Computed values

DFT (PBEsol) run on Si3C2Sn [P3m1, no. 156], -0.75% biaxial strain in the (0001) plane finished: mean atomic volume = 14.9 A^3/atom
PET-OMat-S (machine-learned potential) run on V5Co [Cmmm, no. 65], -0.75% biaxial strain in the (001) plane finished: mean atomic volume = 12.7 A^3/atom
DFT (PBEsol) run on HfTa3O6 [R-3, no. 148] finished: mean atomic volume = 13.7 A^3/atom
DFT (PBEsol) run on Ag3AsO4 [C2/c, no. 15] finished: mean atomic volume = 14.3 A^3/atom; vs measured: Ag3AsO4 (P-43n): volume 14.31 Å³/atom (diffraction)
MACE-MPA-0 (machine-learned potential) run on AgInTe2 [P3m1, no. 156], -0.8% biaxial strain in the (0001) plane finished: mean atomic volume = 34.8 A^3/atom; vs measured: unstrained AgInTe2 (I-42d): volume 33.02 Å³/atom (diffraction)
HISS run on Nb2Pd [Fmmm, no. 69] finished: mean atomic volume = 16.6 A^3/atom
DFT (PBEsol) run on Sn2BiAsSe5 [Cmc21] finished: mean atomic volume = 27.2 A^3/atom
DFT (r2SCAN) run on CuScSeTe [R3m, no. 160], -4.5% uniaxial strain along [11-20] finished: mean atomic volume = 26.7 A^3/atom
SevenNet-l3i5 (machine-learned potential) run on Ti7Mn2 [C2/m, no. 12] finished: mean atomic volume = 15.2 A^3/atom
PET-OMAD-S+D3(BJ) (machine-learned potential) run on GaAlN2 [C2/m, no. 12] finished: mean atomic volume = 11.5 A^3/atom
WC run on TlInCuCl2Br2 [Cmmm] finished: mean atomic volume = 25.7 A^3/atom
OFR2 run on Ir3Pt2Al5 [P4/mmm], -2% biaxial strain in the (001) plane finished: mean atomic volume = 13.6 A^3/atom
CHGNet 0.3.0+D3(BJ) (machine-learned potential) run on HfZr2S5Te [P1, no. 1], -1% biaxial strain in the (001) plane finished: mean atomic volume = 23.3 A^3/atom
DFT (PBEsol) run on Fe13Ge3 [Pm-3m, no. 221], -1.5% uniaxial strain along [111] finished: mean atomic volume = 11.0 A^3/atom
PET-OMat-S+D3(BJ) (machine-learned potential) run on Ga2SeS [R3m, no. 160] finished: mean atomic volume = 23.0 A^3/atom
DFT (r2SCAN) run on Ti3IrPt2Si3 [P3m1, no. 156] finished: mean atomic volume = 17.1 A^3/atom